quartz (silicon dioxide) in P3_221, +3% biaxial strain in the (0001) plane | Tersoff (force field) | volume 14.1 Å³/atom; vs experimental value: unstrained SiO2 (P3121): volume 12.62 Å³/atom (diffraction)
tetragonal LaPd2Ge2 in I4/mmm, -4.5% uniaxial strain along [001], other dimensions held | DFT-r2SCAN | density of states within about 0.2 eV of the Fermi level 0.445 states/eV per atom | energy relative to the unstrained cell 23.41 meV/atom | uniaxial stress, positive in tension -8.745 GPa